MoSe2, 2D sheet; DFT-LDA; E_vac − E_CBM: 4.0 eV
hcp Hf (space group P63/mmc); DFT (PBE); unit cell dimension a: 3.202 Å; c-axis lattice parameter: 5.055 Å; calculated density: 13.21 g/cm3; average distance from each atom to its closest neighbor: 3.132 Å; mean interatomic distance between hafnium and its 12 nearest neighbouring atoms: 3.167 Å [measured: a = 3.206, c = 5.087 Å (hexagonal), density = 13.28 g/cm³ (hexagonal, 293 K)]
fcc Ni; PET-OMat-S (machine-learned potential); cell volume per atom: 11 Å^3/atom [measured: volume = 10.94 Å³/atom (293 K, diffraction)]
Cu2Li2S4Ti (space group Cm), superlattice with a 2 + 2 repeat; PBE+rVV10L; cell volume per atom: 18 Å^3/atom
cubic GaP; PET-MAD-S 1.6 (machine-learned potential); cell volume per atom: 20 Å^3/atom [measured: volume = 20.24 Å³/atom (diffraction)]
Cu3NRh (space group Pm-3m); BLYP; magnetization M: 0.1 Bohr magnetons per atom
O4ScTa (space group Cmmm); SevenNet-0 (machine-learned potential); formation enthalpy: -3.2 eV atom⁻¹
GaSeTeTl, 2D sheet; PBE+D3 (remark: doubtful); workfunction: 4.5 eV
Bi2Se2Te, 2D sheet; r2SCAN+D3(BJ); unit cell dimension a: 4.218 Å; average distance from each atom to its closest neighbor: 2.939 Å; thickness t measured between outermost atomic centres: 7.278 Å
Ni3SSe (space group R32), superlattice with a 2 + 2 repeat; DFT (PBEsol); formation enthalpy: -0.4 eV atom⁻¹
In2GaSb3 (space group P3m1); DFT (PBE); N(E) within ~0.4 eV of EF: 0.062 states/eV per atom
HfS2SeTeZr (space group Cm), superlattice with a 1 + 1 repeat; rev-vdW-DF2; formation enthalpy: -1.4 eV atom⁻¹